Computed values

Compound & Space group & Case & Theory & Result & observed \\
\hline
TiCrC2 & R-3m & -2.4% uniaxial strain along [0001] & DFT (PBE) & average volume per atom 9.1 A^3/atom & - \\
GdGaAl2O6 & Cm & - & DFT (PBEsol) & lattice parameter a 12.53 Å; b 3.175 Å; length of lattice vector c 5.923 Å; mass density 5.403 g/cm^3; average nearest-neighbor distance ⟨d$_{NN}$⟩ 1.843 Å; β (conventional cell) 100.4 deg & - \\
ordered Ge$_{0.5}$Si$_{0.5}$O$_{2}$ & I4$_{1}$md, no. 109 & - & LAK & calculated direct band gap 4.158 eV & - \\
HfAl$_{2}$SrO$_{6}$ & Imm2, no. 44 & - & DFT (PBEsol) & calculated bandgap energy 4.05 eV & - \\
MgSiN2 & P3m1 & - & SevenNet-l3i5 (machine-learned potential) & average volume per atom 11.2 A^3/atom & - \\
dihafnium silicide & R$\bar{3}$m, no. 166 & - & DFT (PBE) & elastic stiffness coefficient c$_{13}$ 92.20 GPa; elastic stiffness coefficient c$_{33}$ 155.2 GPa; elastic stiffness coefficient c$_{44}$ 86.57 GPa & - \\
Mn$_{2}$Ta & P6$_{3}$/mmc, no. 194 & - & DFT (PBEsol) & average volume per atom 12.7 A^3/atom & volume = 13.26 Å³/atom (diffraction) \\
wurtzite boron nitride & - & - & B3PW91 & calculated bandgap energy 7.03 eV & BN (hexagonal, P63/mmc): band gap = 5.97 eV (single crystal) \\
PbGeO4 & Cmmm & on the lattice of TiGeO4 & PBEsol0 & calculated bandgap energy 3.19 eV & - \\
ZrGeTe$_{4}$ & Cmc2$_{1}$, no. 36 & - & DFT (r2SCAN) & average volume per atom 31.4 A^3/atom & volume = 29.04 Å³/atom (150 K, diffraction) \\
NaCuClI & R3m & at 2 GPa & r²SCANh & calculated direct band gap 2.905 eV & - \\
rocksalt tin monophosphide & - & -4.5% uniaxial strain along [001], other dimensions held & MACE-MPA-0 (machine-learned potential) & min. optical phonon freq. at Γ (imag. as negative) 99.68 cm^-1 & - \\
ordered Zr$_{0.5}$Hf$_{0.5}$C & P4/mmm, no. 123 & - & DFT (PBEsol) & elastic stiffness coefficient c$_{33}$ 518.7 GPa; elastic stiffness coefficient c$_{44}$ 163.8 GPa; Voigt-Reuss-Hill Poisson ratio ν$_{VRH}$ 0.204; aggregate compressional wave velocity V$_{P}$ 7.017 km/s; transverse wave speed c$_{T}$ in a polycrystalline solid 4.278 km/s; Debye temperature (elastic) 606.6 K & - \\
potassium hexahydridoplatinate(IV) & Fm$\bar{3}$m, no. 225 & +2.4% biaxial strain in the (110) plane & DFT (PBE) & total energy per atom referenced to zero strain 0.714 meV/atom; ⟨σ$_{∥}$⟩ (tension positive) 0.720 GPa & - \\
CuIr & P$\bar{6}$m2, no. 187 & - & DFT (PBE) & mean density of states in a window of roughly ±0.2 eV centred on E$_{F}$ 1.248 states/eV per atom; ⟨v$_{F}$⟩ 2.929 10⁵ m/s & - \\
SnLi$_{2}$Cu & Fm$\bar{3}$m, no. 225 & - & PW91 & mean density of states in a window of roughly ±0.2 eV centred on E$_{F}$ 0.303 states/eV per atom; ⟨v$_{F}$⟩ 10.24 10⁵ m/s & - \\
CuPt-ordered copper gallium disulfide & - & - & DFT-LDA & average volume per atom 16.7 A^3/atom & CuGaS2 (I-42d): volume = 18.75 Å³/atom (diffraction) \\
cubic lanthanum aluminum oxide & - & - & hybrid DFT (HSE06) & calculated direct band gap 5.053 eV & LaAlO3 (R-3c): band gap = 5.6 eV (single crystal, optical measurement) \\
strontium titanium oxide & Amm2, no. 38 & - & DFT (r2SCAN) & average volume per atom 12.0 A^3/atom & SrTiO3 (Pm-3m): volume = 11.85 Å³/atom (diffraction) \\
Cd2ZnS2Se & Imm2 & - & PET-OMAD-S (machine-learned potential) & average volume per atom 23.9 A^3/atom & - \\
ordered W$_{0.75}$Mo$_{0.25}$Se$_{2}$ & P$\bar{6}$m2, no. 187 & - & rev-vdW-DF2 & calculated direct band gap 1.247 eV & - \\
Nb$_{2}$TaCN$_{2}$ & C2, no. 5 & - & DFT (PBE) & calculated bandgap energy 0.00 eV & - \\
GePbCSn & P$\bar{4}$m2, no. 115 & -1.6% biaxial strain in the (001) plane & DFT (PBE) & ⟨σ$_{∥}$⟩ (tension positive) -1.231 GPa & - \\
Ge3SiO8 & Cmmm & +0.5% biaxial strain in the (001) plane & DFT (r2SCAN) & calculated direct band gap 3.047 eV & - \\